Simulation summary

## delafossite AgAlO2 (R-3m)
HISS results
calculated energy gap: 3.67 eV
observed: optical gap = 3.6 eV (powder, diffuse reflectance)

## Ge₂Po₂TeS (P-1), periodic 2/2 multilayer
rev-vdW-DF2 results
mean bond length at the S site for 2-fold coordination: 2.341 Å

## HfPd₂Cu (P4/mmm)
PBEsol results
E_f: -0.50 eV/atom

## Ti₄GeBCP (P3m1), periodic 1/1 multilayer
PET-OMat-S (machine-learned potential) results
bulk elastic modulus: 150 GPa

## AgGaSeS (Pmm2), periodic 3/3 multilayer
HSE06 results
G_H: 21.71 GPa
Hill Young's modulus E_H: 58.13 GPa
Poisson's ratio (Hill): 0.339
polycrystalline longitudinal elastic wave velocity v_l: 4.166 km s⁻¹
isotropic aggregate V_S: 2.056 km s⁻¹
Debye temperature from elastic wave velocities: 240.5 K

## Sc₆Ru₄FeCo (P4/mmm), periodic 1/1 multilayer
HISS results
calculated energy gap: 0.00 eV

## CoNiSi₂ (Pmm2), periodic 3/3 multilayer
r²SCAN results
average DOS within approximately ±0.4 eV of the Fermi level: 0.263 states/eV per atom
electron spin polarization in an energy window around E_F: -27.57 %
maximum local spin moment: 0.577 μ_B

## KInO2 (P63/mmc)
r²SCAN results
median photon energy of the optical transitions: 8.889 eV